Task: estimate the PET-MAD-S 1.6 (machine-learned potential) result for ordered AlP0.5As0.5 (space group P-4m2) (+3.6% [100]/[001] shear strain).
Answer: lowest ω_opt(Γ) (< 0 if imaginary) 128.3 cm^-1

Task: estimate the GGA-PBE result for Ta (space group Im-3m) (-2% biaxial strain in the (001) plane).
Answer: calculated density 16.70 g/cm^3, ⟨dNN⟩ 2.860 Å, shortest Ta–X distance (X in the first shell) 2.860 Å, first-shell Ta bond distance (max.) 2.860 Å and out-of-plane strain ε⊥ for the (001) orientation 2.499 %
Measurements on unstrained Ta (cubic, Im-3m) find a density of 16.6 g/cm³.

Task: estimate the SevenNet-0 (machine-learned potential) result for PbNaO2 (space group P4/mmm).
Answer: bulk modulus B0 79 GPa

Q: What does GGA-PBE give for Mo (space group Im-3m)?
A: The bulk modulus B0 is 260 GPa.
Measurements on it find a bulk modulus of 272.5 GPa (298 K, isothermal).

Task: estimate the GGA-PBE result for Zr2PbBaO6 (space group Pmm2) (+1.6% uniaxial strain parallel to [001]).
Answer: me* 0.68 m₀

Task: estimate the PET-OMat-S (machine-learned potential) result for Pb3S2Se (space group P2/m).
Answer: ΔHf -0.55 eV/atom

Task: estimate the BLYP result for Mn3ZnN (space group Pm-3m) (remark: not the ground state).
Answer: density of states within about 0.2 eV of the Fermi energy 0.888 states/eV per atom, spin polarization around the Fermi energy -16.86 % and highest spin magnetic moment among all atomic sites 2.990 μB
Experiment gives Mn3ZnN (Pm-3m) an ordered moment of 1 μB (cubic, for Mn, 4.2 K, Mn II site).

Task: estimate the PBE+D3(BJ) result for wurtzite AlP.
Answer: atomic volume 20.2 A^3/atom

Task: estimate the GGA-PBE result for VNb2TaC4 (space group R3m) (+1.5% uniaxial strain along [0001], other dimensions held).
Answer: density of states within about 0.2 eV of the Fermi energy 0.414 states/eV per atom, E(ε) − E(0) 3.764 meV/atom and σ_uniaxial (tensile > 0) 7.740 GPa

Q: What does GGA-PBE give for In2NAs (space group R3m) ((11-20) in-plane biaxial strain of +3%)?
A: The density of states within about 0.2 eV of the Fermi energy is 0.214 states/eV per atom, the E(ε) − E(0) is 13.70 meV/atom and the mean in-plane stress (negative in compression) is 3.101 GPa.

Q: What does LDA give for KTlCl2 (space group P-3m1)?
A: The me* is 0.40 m₀.

Task: estimate the GLLB-SC result for B3NP2 (space group Imm2) ((100) in-plane biaxial strain of +1%).
Answer: reciprocal of the direction-averaged inverse hole effective mass 0.299 m₀

Task: estimate the PW91 result for CsCl-type RuSi (space group Pm-3m).
Answer: ΔHf -0.56 eV/atom
Experimentally, RuSi (phase not stated) has a formation enthalpy of -84.098 kJ/mol.

Task: estimate the MACE-MPA-0 (machine-learned potential) result for GaCuO2 (space group P3m1).
Answer: lowest ω_opt(Γ) (< 0 if imaginary) 57.67 cm^-1

Task: estimate the PBE0@PBE result for monoclinic ZrO2 (space group P21/c) ((010) in-plane biaxial strain of -1.6%).
Answer: calculated Eg^dir 6.484 eV
Experiment gives unstrained ZrO2 (monoclinic, P21/c) a smallest direct gap of 5.3 eV (electron energy loss spectroscopy).

Task: estimate the r2SCAN+rVV10 result for In2NI (space group P-6m2).
Answer: atomic volume 28.0 A^3/atom

Q: What does r²SCAN give for ZrTa2N3 (space group C2/m)?
A: The density of states within about 0.4 eV of the Fermi energy is 0.375 states/eV per atom.

Q: What does GGA-PBEsol give for GaCaLiAs2 (space group P3m1) ((0001) in-plane biaxial strain of -3.6%)?
A: The cell length a is 4.008 Å, the c lattice constant is 7.090 Å, the calculated density is 4.488 g/cm^3, the ⟨dNN⟩ is 2.529 Å, the shortest Ca–X distance (X in the first shell) is 2.830 Å and the first-shell Ca bond distance (max.) is 3.337 Å.

Task: estimate the GGA-PBEsol result for a free-standing 2D crystal of ScSbTe3.
Answer: ΔHf -0.62 eV/atom

Q: What does SCAN give for La2RuBiO6 (space group R3) (at 5 GPa)?
A: The net magnetization is 0.10 μB per atom.

Q: What does r²SCAN give for Ti2Co2SiGe (space group P-6m2) (remark: doubtful: it includes the strain energy of another functional's geometry)?
A: The ΔHf is -0.29 eV/atom.

Task: estimate the GGA-PBE result for InP (space group R-3m).
Answer: energy difference ΔE with respect to the zincblende phase 101.9 meV/atom

Task: estimate the LDA result for BiNbLi2O6 (space group R3) (-1% uniaxial strain parallel to [0001]).
Answer: atomic volume 11.2 A^3/atom

Task: estimate the GGA-PBEsol result for NiRu3 (space group Pmmm) ((001) in-plane biaxial strain of +2%).
Answer: atomic volume 13.0 A^3/atom

Q: What does rev-vdW-DF2 give for Sn6S5Se (space group Amm2)?
A: The atomic volume is 24.6 A^3/atom.

Q: What does GFN1-xTB (tight binding) give for ordered Sn0.0625Si0.4375Ge0.5 (space group Cm) ((100) in-plane biaxial strain of -1.2%)?
A: The E(ε) − E(0) is 3.317 meV/atom and the mean in-plane stress (negative in compression) is -1.898 GPa.

Task: estimate the GGA-PBEsol result for smithsonite (ZnCO3) (space group R-3c) (+3% biaxial strain in the (10-10) plane, other dimensions held).
Answer: me* 0.66 m₀

Task: estimate the PET-MAD-S 1.6 (machine-learned potential) result for Mo3NbC2N2 (space group P3m1) ((0001) in-plane biaxial strain of +3.6%).
Answer: E(ε) − E(0) 41.21 meV/atom and mean in-plane stress (negative in compression) 16.87 GPa

Q: What does r²SCAN give for MnP-type NiSi (space group Pnma) (+1.2% uniaxial strain parallel to [001])?
A: The atomic volume is 11.9 A^3/atom.
In the lab, unstrained NiSi (Pnma) shows a volume of 12.15 Å³/atom (diffraction).

Task: estimate the GGA-PBEsol result for ordered HgSe0.8Te0.2 (space group I-4m2) (remark: without LO-TO splitting).
Answer: highest Γ-point phonon frequency 164 cm^-1

Q: What does PBE+D3(BJ) give for PbAl4 (space group R-3m)?
A: The density of states within about 0.2 eV of the Fermi energy is 0.427 states/eV per atom.

Task: estimate the GGA-PBEsol result for a sheet of Ge2P2Te.
Answer: lowest ω_opt(Γ) (< 0 if imaginary) 14.58 cm^-1